DFT results

compound	symmetry	case	theory	remark	average volume per atom [Å³ per atom]	lab value
ordered Hf1.5Ti1.5N2O3	#8	-1.2% (001) biaxial strain	DFT (r2SCAN)	-	12.5	-
CuCo2O4	Fd-3m	-0.8% biaxial strain in the (001) plane	DFT (PBE)	-	9.5	-
face-centered cubic Ir	-	-	SCAN	-	13.6	volume 14.15 Å³/atom (diffraction)
NbPbO3	#221	-	DFT (r2SCAN)	-	13.4	-
FeAg6O4	#186	-	PBE+U	-	15.2	-
osbornite (TiN)	-	-	LAK	-	9.8	volume 9.49 Å³/atom (diffraction)
Bi2GaTl	#123	[100] axis strained uniaxially by -1.6%	PET-OMat-S (machine-learned potential)	-	29.5	-
Fe3Hf2Ge	#194	-	DFT (PBE)	-	14.5	-
AlTi	#129	[100] axis strained uniaxially by -0.5%	DFT (PBEsol)	-	16.1	-
hcp Ti	-	[11-20] axis strained uniaxially by +3%	PET-OMat-S (machine-learned potential)	-	17.5	unstrained Ti (P63/mmc): volume 17.66 Å³/atom (diffraction)
BiCu	#194	[1-100] axis strained uniaxially by +3.6%	DFT (r2SCAN)	-	21.6	-
chalcopyrite AlCuSe2	#122	+3% (001) biaxial strain	DFT (PBE)	-	22.8	unstrained AlCuSe2 (I-42d): volume 21.54 Å³/atom (diffraction)
Sn	Pm-3m	at 0.5 GPa	RPBE	-	30.3	Sn (I41/amd) at ambient pressure: volume 27.05 Å³/atom (diffraction)
Ni2Co3Si10	#166	[1-100] axis strained uniaxially by -2%	PET-OMat-S (machine-learned potential)	-	12.9	-
fluorite-type SnO2	-	-	rigid-ion Morse (force field)	-	10.9	SnO2 (P42/mnm): volume 11.91 Å³/atom (diffraction)
W2Ni3Si	P63/mmc	-1% uniaxial strain along [0001]	r2SCAN+rVV10	-	11.8	-
TiBaO3	#38	-	rigid-ion Morse (force field)	doubtful	12.8	volume 12.87 Å³/atom (diffraction)
SnHfO4	#109	-	DFT (PBE)	-	12.7	-
Si5C3	#6	-	GFN1-xTB (tight binding)	-	13.8	-
InHgO	Cmme	at 9 GPa	DFT (PBEsol)	-	17.4	-
Ge2Sc2S2Te3	#8	under 3 GPa	PET-OMAD-S (machine-learned potential)	-	23.6	-
ordered Zr0.5Hf0.5O2	#115	-	DFT (PBE)	-	11.4	-
IrCo2Cu2Al10	P4mm	+2% biaxial strain in the (001) plane	RPBE	-	16.9	-
La2ZnTiO6	R-3	-3% biaxial strain in the (0001) plane	CHGNet 0.3.0 (machine-learned potential)	-	12.2	unstrained La2ZnTiO6 (P21/c): volume 12.33 Å³/atom (diffraction)